DFT results

formula	space group	case	theory	remark	result	experiment
SnO2	C2/m, #12	-	DFT-r2SCAN	-	calculated smallest direct gap 1.891 eV	SnO2 (P42/mnm): band gap 3.6 eV (bulk)
SrPbSn2O6	Amm2, #38	-	DFT-PBE	-	calculated band gap 1.38 eV	-
Ti2VCN2	C2	C2 order	DFT-r2SCAN	doubtful: it includes the strain energy of another functional's geometry	formation energy -1.46 eV/atom	-
InGaZnO4	R3m	-	RPBE	-	volume 12.6 Å³/atom	-
LiPSe2	Cc, #9	+2.4% biaxial strain in the (100) plane, other dimensions held	DFT-PBE	-	electron effective mass 0.46 m_e	-
2H-MoSe2	-	at 1 GPa	B3PW91	-	calculated band gap 1.72 eV	MoSe2 (2H, P63/mmc) at ambient pressure: band gap 1.1 eV (indirect, bulk)
NbHfSe2Te2	P-6m2, #187	at 3 GPa	DFT-PBEsol	-	density of states within about 0.2 eV of the Fermi level 0.725 states/eV per atom	-
γ-CuTi-type ZrAg	-	-	DFT-PBEsol	-	density of states within about 0.2 eV of the Fermi level 0.556 states/eV per atom; mean Fermi velocity 5.026 10⁵ m/s; shear modulus (Hill average) 53.72 GPa; Young's modulus (Hill average) 140.5 GPa; elastic constant C11 163.9 GPa; elastic constant C12 101.6 GPa	-
Ag3Cu3Sn2	Pm	+1.5% biaxial strain in the (001) plane	DFT-PBEsol	-	density of states within about 0.2 eV of the Fermi level 0.250 states/eV per atom; energy relative to the unstrained cell 1.590 meV/atom; mean in-plane stress, positive in tension 0.764 GPa	-
VOCl	Pmmn, #59	-	vdW-DF2	-	volume 17.5 Å³/atom	volume 16.44 Å³/atom (diffraction)
Mg2CdZnO4	Pm	+1% biaxial strain in the (001) plane	DFT-PBEsol	doubtful	static dielectric constant 8.2	-
ordered PbS0.5Se0.5	-	2D sheet	DFT-PBE	doubtful	hole mass (harmonic mean over directions) 0.133 m_e	-
ZnTlGaO4	R3m	+2% uniaxial strain along [11-20]	vdW-DF-cx	doubtful: the gap is so narrow that the bands may be inverted	hole mass (harmonic mean over directions) 1.950 m_e	-
PbSi5Ge6	P3m1, #156	-1% uniaxial strain along [0001]	SevenNet-l3i5 (machine-learned potential)	-	energy relative to the unstrained cell 0.572 meV/atom; uniaxial stress, positive in tension -0.770 GPa	-
PdIr	P-3m1, #164	-	DFT-PBEsol	-	density of states within about 0.2 eV of the Fermi level 1.560 states/eV per atom	-
BaNi9P5	P63/mmc, #194	-	DFT-PBE	-	largest spin moment on one atom 0.000 μB	-
GeS2	P42/nmc, #137	-3% biaxial strain in the (001) plane	PBE+D3(BJ)	-	lattice constant a 3.379 Å; lattice constant c 11.10 Å; density 3.583 g/cm³; mean distance to the nearest neighbour 2.226 Å; shortest distance from S to its first shell of neighbours 2.226 Å; longest distance from S to its first shell of neighbours 2.226 Å	unstrained GeS2 (P42/nmc): a = 3.469, c = 10.975 Å (powder, Rietveld refinement); unstrained GeS2 (orthorhombic, Fdd2): density 2.94 g/cm³ (single crystal)
MnP-type NiSi	Pnma	-0.8% biaxial strain in the (001) plane	DFT-PBE	doubtful: the k-mesh, or the interpolation on it, may be too coarse	density of states within about 0.2 eV of the Fermi level 0.274 states/eV per atom	-
CsKAgBiBr6	F-43m, #216	+0.75% biaxial strain in the (110) plane	PET-MAD-S 1.6 (machine-learned potential)	-	volume 36.1 Å³/atom	-
MgMn2Se3	Cmcm	-1.5% biaxial strain in the (001) plane	DFT-PBEsol	-	calculated smallest direct gap 0.606 eV	-
BiTaO2Se2	Cmmm	-	MACE-MPA-0 (machine-learned potential)	-	lowest optical phonon at the zone centre (negative if imaginary) -48.76 cm⁻¹	-
NaNbO3	Amm2, #38	-3% uniaxial strain along [010], other dimensions held	HSE06@PBE	-	calculated band gap 3.88 eV	unstrained NaNbO3 (Pbcm): band gap 3.4 eV (photoconductivity)
MoSeTe	P-3m1, #164	-	rVV10	-	lattice constant a 3.477 Å; lattice constant c 13.70 Å; density 7.007 g/cm³; mean distance to the nearest neighbour 2.642 Å	-
GaScAlInN4	Cm, #8	-	DFT (LDA)	-	calculated smallest direct gap 1.975 eV	-
Fe5Co3	C2/m, #12	-	DFT-PBEsol	-	lattice constant a 4.856 Å; lattice constant b 7.910 Å; lattice constant c 4.630 Å; density 8.642 g/cm³; mean distance to the nearest neighbour 2.414 Å; β of the conventional cell 99.80 °	-
ordered Sc0.5Al0.5N	P3m1, #156	-	SevenNet-0 (machine-learned potential)	-	volume 12.5 Å³/atom	-
BaMg2FeCu8	P63/mmc, #194	-	DFT-PBE	-	lattice constant a 5.202 Å; lattice constant c 16.22 Å	-
ordered Na0.8Li0.2F	R-3m, #166	-	DFT-PBEsol	-	lattice constant a 3.196 Å; lattice constant c 39.41 Å; density 2.770 g/cm³; mean distance to the nearest neighbour 2.252 Å; shortest distance from Na to its first shell of neighbours 2.296 Å; longest distance from Na to its first shell of neighbours 2.297 Å	-
Mg2ZnO3	P-3m1	-1% uniaxial strain along [0001]	SevenNet-0 (machine-learned potential)	-	volume 9.8 Å³/atom	-
HfTiO4	P-4m2	-	MACE-MPA-0 (machine-learned potential)	-	volume 10.7 Å³/atom	-
alpha-AuTi3	Pm-3m, #221	-	revPBE	-	volume 17.2 Å³/atom	volume 17.83 Å³/atom (diffraction)
TaW6	C2/m, #12	-2.4% biaxial strain in the (001) plane	DFT-r2SCAN	-	lattice constant a 9.837 Å; lattice constant b 3.106 Å; lattice constant c 7.260 Å; density 19.41 g/cm³; mean distance to the nearest neighbour 2.700 Å; shortest distance from W to its first shell of neighbours 2.690 Å	-